{"compound": "Tl3TaO4", "space_group": "I-43m", "method": "r2SCAN+rVV10", "V/N [Å^3/atom]": 20}
{"compound": "B2 TiRu", "space_group": "Pm-3m", "method": "GGA-PBEsol", "Poisson's ratio (Voigt–Reuss–Hill average)": 0.290, "longitudinal sound speed in the polycrystalline material [km s⁻¹]": 6.651, "S-wave velocity of the polycrystalline material [km s⁻¹]": 3.620, "Debye temperature derived from elastic moduli [K]": 497.5}
{"compound": "cubic antiperovskite Ca3NBi", "experiment": "volume 23.36 Å³/atom (diffraction)", "method": "GGA-PBE", "V/N [Å^3/atom]": 24}
{"compound": "Ga", "space_group": "Cmce", "system": "-0.5% uniaxial strain along [100]", "experiment": "unstrained Ga (Cmce): band gap 0 eV (a metal, no gap)", "method": "GGA-PBEsol", "theoretical band gap [eV]": 0.0}